PET-OMat-S (machine-learned potential) run on Nb4TiCN4 in P-6m2 finished: G_H = 183.7 GPa, E_Hill = 454.1 GPa, elastic tensor component C11 = 521.6 GPa, elastic tensor component C12 = 159.1 GPa, elastic tensor component C13 = 135.3 GPa, elastic tensor component C33 = 696.3 GPa [lab value: Nb4TiCN4 (alloy, Fm-3m): Young's modulus = 460 GPa (sound velocity)]